Calculated properties

CaAs2O6 (space group P-31m) | DFT-HSE06 | theoretical Eg (direct): 6.16 eV | density: 4.60 g/cm^3 | energy above the convex hull of competing phases: -69 meV atom⁻¹
AgDySe2 (space group P212121) | r²SCANh (remark: 4f levels left out) | theoretical Eg (direct): 2.11 eV | theoretical electronic band gap Eg with SOC included: 2.09 eV
ZrY2O5 (space group Pnma) | HSEsol | theoretical Eg (direct): 4.65 eV | density: 6.34 g/cm^3 | energy above the convex hull of competing phases: 23 meV atom⁻¹
Mg2GeO4 (space group Fd-3m) | DFT-HSE06 | theoretical Eg (direct): 5.22 eV | theoretical electronic band gap Eg with SOC included: 5.21 eV [lab value: Mg2GeO4 (spinel, Fd-3m): optical gap 5.1 eV (film, spectroscopic ellipsometry)]
Au2CaS2 (space group I41/amd) | r²SCAN+rVV10 | theoretical Eg (direct): 1.54 eV
BeAg2SiTe4 (space group I-4) | DFT-HSE06 | theoretical Eg (direct): 1.83 eV
In2TeO6 (space group P321) | DFT-HSE06 | theoretical Eg (direct): 3.20 eV
BeZnTe2 (space group I-42d) | HSE06+D3 | theoretical Eg (direct): 2.72 eV | theoretical electronic band gap Eg with SOC included: 2.36 eV | density: 5.66 g/cm^3 | energy above the convex hull of competing phases: 8 meV atom⁻¹
pyrochlore Y2Ge2O7 (space group Fd-3m) | DFT-HSE06 | theoretical Eg (direct): 5.31 eV
NdK3Sb2O6 (space group P-3m1) | DFT-HSE06 (remark: 4f levels left out) | theoretical Eg (direct): 4.35 eV
SnZrO4 (space group P2/c) | DFT-HSE06 | theoretical Eg (direct): 5.41 eV
NbCu2KS4 (space group Ama2) | DFT-HSE06 | theoretical Eg (direct): 2.76 eV
calcite-type GaBO3 | DFT-HSE06 | theoretical Eg (direct): 6.24 eV | theoretical electronic band gap Eg with SOC included: 6.24 eV | density: 4.98 g/cm^3 | energy above the convex hull of competing phases: -8 meV atom⁻¹
Y2Si3O3N4 (space group P-421m) | DFT-HSE06 | theoretical Eg (direct): 4.79 eV | theoretical electronic band gap Eg with SOC included: 4.10 eV
Zn2Ge3O8 (space group P4332) | DFT-HSE06 | theoretical Eg (direct): 4.63 eV | theoretical electronic band gap Eg with SOC included: 4.58 eV
TiSnO4 (space group I41md) | DFT-r2SCAN | theoretical Eg (direct): 2.18 eV
beta-Ge3N4 (space group P63/m) | DFT-HSE06 | theoretical Eg (direct): 3.74 eV | theoretical electronic band gap Eg with SOC included: 3.74 eV | density: 5.29 g/cm^3 | energy above the convex hull of competing phases: -87 meV atom⁻¹ [lab value: Ge3N4 (rhombohedral, R-3): density 5.25 g/cm³ (pycnometry)]
Ga2Si2O7 (space group C2/c) | DFT-r2SCAN | theoretical Eg (direct): 4.76 eV
CaHgSi2P4 (space group I-4) | DFT-HSE06 | theoretical Eg (direct): 1.16 eV | theoretical electronic band gap Eg with SOC included: 1.16 eV
Ba5Ta4O15 (space group P-3m1) | DFT-HSE06 | theoretical Eg (direct): 4.58 eV
SrWN3 (space group P1) | DFT-HSE06 | theoretical Eg (direct): 2.22 eV
LaKTe2 (space group R-3m) | DFT-HSE06 | theoretical Eg (direct): 2.85 eV
ilmenite AgSbO3 | DFT-HSE06 | theoretical Eg (direct): 1.85 eV [lab value: AgSbO3 (Fd-3m): band gap 2.3 eV (powder, spectroscopic ellipsometry)]
AcAs (space group Fm-3m) | DFT-HSE06 | theoretical Eg (direct): 0.73 eV
TaMg2La3O9 (space group P21/c) | DFT-HSE06 | theoretical Eg (direct): 5.42 eV | theoretical electronic band gap Eg with SOC included: 5.35 eV | density: 6.90 g/cm^3 | energy above the convex hull of competing phases: 10 meV atom⁻¹ [lab value: LaMg0.6667Ta0.3333O3 (alloy, perovskite): optical gap 4.6 eV (powder, diffuse reflectance)]
Al2Ag2Te3S (space group C2) | DFT-HSE06 | theoretical Eg (direct): 2.16 eV
SnMgNd2O6 (space group P21/c) | DFT-HSE06 (remark: 4f levels left out) | theoretical Eg (direct): 6.00 eV | theoretical electronic band gap Eg with SOC included: 5.90 eV
BaCo2As2O8 (space group P-3) | r²SCAN+U | theoretical Eg (direct): 3.27 eV
ZnAlPS (space group Pmm2) | DFT-r2SCAN | theoretical Eg (direct): 1.90 eV
AgMg2GaS4 (space group I-42m) | r²SCANh | theoretical Eg (direct): 3.40 eV | theoretical electronic band gap Eg with SOC included: 3.28 eV | density: 3.33 g/cm^3 | energy above the convex hull of competing phases: 12 meV atom⁻¹
ScSr2SbO6 (space group P21/c) | DFT-HSE06 | theoretical Eg (direct): 5.80 eV | theoretical electronic band gap Eg with SOC included: 5.79 eV | density: 5.61 g/cm^3 | energy above the convex hull of competing phases: -83 meV atom⁻¹ [lab value: ScSr2SbO6 (tetragonal): density 5.49 g/cm³]
Sc2Ba3O6 (space group I4/mmm) | DFT-HSE06 | theoretical Eg (direct): 3.42 eV | theoretical electronic band gap Eg with SOC included: 3.42 eV